Calculated properties

| compound | symmetry | case | theory | result | experiment |
|---|---|---|---|---|---|
| C4 Hf6 Tl3 | P-6m2, #187 | (0001)-oriented surface | DFT-r2SCAN | surface energy 0.72 J/m2 | - |
| Al1 F8 Li5 | P63mc, #186 | - | a search for hops corrected in HSE06 (with a learned potential, which alone relaxed some or all structures) | activation energy for lithium migration in all three dimensions by the vacancy mechanism, calculated with HSE06 0.78 eV | - |
| Pd5 Se4 | P21/c, #14 | - | DFT-HSE06 | calculated bandgap energy 0.00 eV | - |
| Co1 Mn3 N1 | Pm-3m, #221 | - | DFT-r2SCAN | largest site-resolved magnetic moment 3.11 μ_B; μ_0M_s 2.38 T; Fermi-level spin polarization magnitude 36 %; ferromagnetic stabilization energy relative to the lowest competing magnetic order 19 meV per magnetic atom | - |
| Rh4Be3 | I4/mmm | - | DFT (LDA) | formation energy from the elements -0.52 eV/atom | - |
| ordered NaAgGa0.25Al1.75O4 | P1, #1 | - | DFT-HSE06 | calculated bandgap energy 3.17 eV | - |
| In1 S12 Se6 Ta1 W8 | P63/mmc, #194 | - | r2SCAN+rVV10 | area-weighted mean surface energy from the Wulff construction 0.32 J/m2; surface area fraction of the dominant form on the equilibrium crystal shape 83 %; flatness of the equilibrium crystal shape 9.12; elongation ratio of the Wulff shape 1 | - |
| Ge1 Li1 Se2 | P21/c, #14 | against: water | G0W0@r2SCAN | calculated G₀W₀ quasiparticle band gap 2.73 eV | Ge1 Li1 Se2 (P-1): band gap = 2.08 eV (UV-visible-NIR diffuse reflectance) |
| Ag1 Al2 Li1 S4 | I-4, #82 | P atom occupying a S lattice site | the study of a defect (r2SCAN, against HSE06's band edges) | ΔH_f of the defect at E_F = E_VBM + E_g/2 in its most favorable growth limit 1.30 eV | - |
| La12AlGe8Si3 | Amm2 | - | DFT-r2SCAN | largest site-resolved magnetic moment 0.16 μ_B; μ_0M_s 0.00 T; Fermi-level spin polarization magnitude 0.00 %; ferromagnetic stabilization energy relative to the lowest competing magnetic order -11 meV per magnetic atom | - |
| Al1 Nb4 O14 Si1 Sr3 Y1 | P21, #4 | - | DFT-r2SCAN | calculated density 5.26 g/cm3; atomization energy per atom 6.56 eV/atom | - |
| ThSiS4 | P21/c | (100) surface | DFT-PBEsol | ionization potential 6.48 eV | - |